Computed values

barium strontium titanium oxide (Ba2SrTi2O7) (space group Cmmm); BEEF-vdW (remark: doubtful: it includes the strain energy of another functional's geometry); E_f -3.13 eV atom⁻¹
Ag4SiGeTe6 (space group Cm); PET-OMat-S (machine-learned potential); E_f -0.09 eV atom⁻¹
tantalum silicide (Ta5Si) (space group Cmmm); PBEsol; E_f -0.15 eV atom⁻¹ [lab value: Ta5Si (phase not stated): formation enthalpy -135 kJ/mol (298 K)]
HoAu2 (space group I4/mmm); PBEsol (remark: doubtful); E_f -0.80 eV atom⁻¹
Ba2Ag2Cu2SeS3 (space group Cm); MACE-MPA-0 (machine-learned potential); E_f -0.88 eV atom⁻¹
ZnAl2SiAs4 (space group I-42m); HSE06; E_f -0.45 eV atom⁻¹
Cs2K3CuBi2 (space group R3m); PBEsol; E_f -0.31 eV atom⁻¹
TiVAl2 intermetallic (space group I4/mmm); HSE06 (remark: doubtful: it includes the strain energy of another functional's geometry); E_f -0.40 eV atom⁻¹
TiPtGa intermetallic (space group P63/mmc); LDA (remark: doubtful: it includes the strain energy of another functional's geometry); E_f -0.86 eV atom⁻¹
hafnium zirconium ruthenium sulfide (Hf3Zr3RuS) (space group P1); PBEsol+SOC (remark: doubtful: it includes the strain energy of another functional's geometry); E_f -0.45 eV atom⁻¹
hafnium molybdenum tin selenide (HfMoSn2Se8) (space group C2/m); PBEsol (remark: not the ground state; doubtful: it includes the strain energy of another functional's geometry); E_f -0.51 eV atom⁻¹
PdIn2 intermetallic (space group I4/mcm); HSE06; E_f -0.53 eV atom⁻¹
Ag4Cu5 intermetallic (space group P-1); r2SCAN; E_f 0.11 eV atom⁻¹
MgHg2Se2S (space group P1); PET-MAD-S 1.6 (machine-learned potential); E_f -0.67 eV atom⁻¹
HfMoCN (space group P31m); PBEsol; E_f -0.60 eV atom⁻¹
potassium sodium indium iodide (K2NaInI4) (space group P2/m); PBEsol; E_f -1.29 eV atom⁻¹
strontium vanadium nitride (Sr2VN3) (space group C2/c); r2SCAN; E_f -1.36 eV atom⁻¹
Sc2RuCo intermetallic (space group P4/mmm); HSE06 (remark: doubtful: it includes the strain energy of another functional's geometry); E_f -0.48 eV atom⁻¹
MgYLuNi9 intermetallic (space group R3m); SevenNet-0 (machine-learned potential); E_f -0.40 eV atom⁻¹
Ti2Co3Ir2Pt intermetallic (space group C2/m); SOGGA; E_f -0.51 eV atom⁻¹
iron arsenide (Fe5As) (space group Cmmm); PET-OMat-S (machine-learned potential); E_f -0.01 eV atom⁻¹
CoNi2Al4 intermetallic (space group R-3m); MACE-MPA-0 (machine-learned potential); E_f -0.60 eV atom⁻¹
Pd3In intermetallic (space group Pmmn); r2SCAN+SOC; E_f -0.49 eV atom⁻¹ [lab value: Pd3In (I4/mmm): formation enthalpy -212.6 kJ/mol (powder, 320 K, liquid-tin solution calorimetry)]
magnesium yttrium nickel silicide (MgYNi2Si2) (space group P-3m1); SCAN+rVV10 (remark: doubtful: it includes the strain energy of another functional's geometry); E_f -0.68 eV atom⁻¹